r2SCAN meta-GGA gives CeRh2B2C (I4/mmm) an average volume per atom of 12 Å³ per atom. Measurements on CeRh2B2C (I4/mmm) find a volume of 12.52 Å³/atom (diffraction).
DFT (PBEsol) gives Ti$_2$CoIr$_3$ (#166) an average volume per atom of 15 Å³ per atom.
DFT (PBEsol) gives Zr4Ga2BC (P2/m) an average volume per atom of 17 Å³ per atom.
PET-OMAD-S (machine-learned potential) gives Sc$_2$InN$_3$ (#59) an average volume per atom of 12 Å³ per atom.
PET-OMAD-S (machine-learned potential) predicts that BaRh2Si2 (P21/c) has an average volume per atom of 20 Å³ per atom.
SG4 predicts that Na$_2$ScSbS$_4$ (#10) has an average volume per atom of 21 Å³ per atom.
rev-vdW-DF2 gives HfSnTaSe$_6$ (#146) an average volume per atom of 25 Å³ per atom.
r2SCAN meta-GGA predicts that KSO$_4$ (#2) has an average volume per atom of 15 Å³ per atom. In experiments on it, the volume is 14.60 Å³/atom (diffraction).
rev-vdW-DF2 gives Si$_2$Sb$_2$TeS$_5$ (#1) an average volume per atom of 25 Å³ per atom.
PET-OMat-S+D3(BJ) (machine-learned potential) gives zirconium oxide (ZrO$_2$) (#62) an average volume per atom of 14 Å³ per atom. Measurements on ZrO2 (P21/c) find a volume of 11.70 Å³/atom (diffraction).
DFT (PBEsol) predicts that CuAl2-type Ta2Ni (I4/mcm) has an average volume per atom of 15 Å³ per atom. When it is measured, the volume is 15.55 Å³/atom (diffraction).
r2SCAN+rVV10 predicts that LuCo2Ge2 (I4/mmm) has an average volume per atom of 15 Å³ per atom.
DFT (PBEsol) predicts that Ba$_6$Zn$_2$HgIn$_3$ (#71) has an average volume per atom of 35 Å³ per atom.
r2SCAN meta-GGA predicts that Ni$_4$S (#114) has an average volume per atom of 11 Å³ per atom.
DFT (PBEsol) gives HfZrAg (#129) an average volume per atom of 20 Å³ per atom.
DFT (PBEsol) gives LaAl$_2$Ge$_2$ (#164) an average volume per atom of 22 Å³ per atom. When it is measured, the volume is 22.43 Å³/atom (diffraction).
MEAM (force field) gives Pd$_8$Al (#139) an average volume per atom of 14 Å³ per atom.
r2SCAN meta-GGA predicts that Ir$_4$Ni (#166) has an average volume per atom of 14 Å³ per atom.
DFT (PBEsol) predicts that TaCo$_4$Al$_5$ (#123) has an average volume per atom of 12 Å³ per atom.
r2SCAN meta-GGA predicts that O8Pt2SSe (#38) has an average volume per atom of 12 Å³ per atom.
PET-OMat-S (machine-learned potential) predicts that HfNbAg (P4/nmm) has an average volume per atom of 19 Å³ per atom.
r2SCAN meta-GGA predicts that Hf$_2$ZrAlN (#36) has an average volume per atom of 17 Å³ per atom.
DFT (PBEsol) gives Tl$_2$MnSnCl$_6$ (#148) (remark: not the ground state) an average volume per atom of 27 Å³ per atom.
BEEF-vdW gives Hf$_2$ZrTi$_3$In$_2$ (#69) an average volume per atom of 20 Å³ per atom.
r2SCAN meta-GGA predicts that RuIrCu$_3$Al$_5$ (#8) has an average volume per atom of 14 Å³ per atom.
PET-MAD-S 1.6 (machine-learned potential) predicts that Zr3Rh2AuAl3 (P-62m) has an average volume per atom of 18 Å³ per atom.
HSE12s gives Mg$_3$CuAl$_3$Ge$_2$ (#189) an average volume per atom of 17 Å³ per atom.
rev-vdW-DF2 predicts that HfTiPt$_2$S$_8$ (#10) has an average volume per atom of 20 Å³ per atom.
MACE-MPA-0 (machine-learned potential) predicts that YScTaNbO$_8$ (#3) has an average volume per atom of 13 Å³ per atom.
PET-OMat-S (machine-learned potential) predicts that ZrTi$_5$NbBi (#38) has an average volume per atom of 19 Å³ per atom.
GAM predicts that Ir$_4$AgCu (#38) has an average volume per atom of 15 Å³ per atom.
rev-vdW-DF2 gives ZrW2O8 (C2/m) an average volume per atom of 16 Å³ per atom. As measured, ZrW2O8 (P213) has a volume of 17.44 Å³/atom (diffraction).